First-principles data

Compound	Symmetry	Case	measured	Functional	Result
Rb$_{2}$MoO$_{4}$	C2/m	-	density 3.85 g/cm³	r2SCAN+rVV10	density ρ 4.01 g/cm³; energy relative to competing phases -156 meV per atom; E$_{coh}$ 5.02 eV per atom
PtSnBr6	R3	-	-	hybrid DFT (HSE06)	calculated direct band gap 1.66 eV
MgAlBO4	I-4	-	-	DFT (r2SCAN)	magnetic moment 0.00 μB per atom
β-HfNI	-	-	-	r2SCAN+D3	magnetic moment 0.00 μB per atom
FeVWO$_{7}$	R3	double counting: following, kelvin: 600	-	PBEsol+DMFT at 600 K	smaller of the magnetic-ion shares of the valence and conduction band edge states in DMFT, taken as 0 when no gap exists or a wide band sets it 1 %
YRh$_{2}$Si$_{2}$	Fmmm	spin polarisation off	-	DFT (PBE)	enthalpy of formation -0.92 eV per atom
YTe	Cmcm	-	-	DFT (PBE)	enthalpy of formation -1.27 eV per atom
TeS$_{2}$	P$\bar{3}$m1	-	-	hybrid DFT (HSE06)	calculated direct band gap 0.83 eV
Tl$_{2}$Hg$_{3}$S$_{4}$	Ibam	-	Tl2Hg3S4 (C2/c): optical gap 2.05 eV (at an unstated temperature)	hybrid DFT (HSE06)	calculated bandgap 1.47 eV
Li$_{3}$CuS$_{2}$	Pn$\bar{3}$m	-	-	r2SCAN+rVV10	magnetic moment 0.00 μB per atom
Eu4PdPt3	Pm	-	-	DFT (r2SCAN)	largest site-resolved magnetic moment 6.73 μB; magnetisation μ$_{0M}$ 1.66 T; magnitude of the spin polarisation P at the Fermi energy 86 %; energy advantage of parallel spin alignment over the best alternative arrangement 14 meV per magnetic atom
CuBr2	C2/m	-	-	DFT (r2SCAN)	calculated bandgap 0.71 eV
Cs$_{2}$NaCeBr$_{6}$	Fm$\bar{3}$m	-	-	r2SCAN+rVV10	density ρ 4.06 g/cm³; energy relative to competing phases 9 meV per atom; E$_{coh}$ 3.68 eV per atom
Sr2ScRuO6	P21/c	-	-	DFT (PBE)	enthalpy of formation -2.48 eV per atom
K$_{4}$Ti$_{2}$Ta$_{2}$O$_{11}$	R$\bar{3}$m	-	-	r2SCAN+U	density ρ 4.77 g/cm³; energy relative to competing phases 50 meV per atom
NdHo$_{2}$O$_{4}$I	Cmcm	-	-	DFT (PBE)	enthalpy of formation -3.20 eV per atom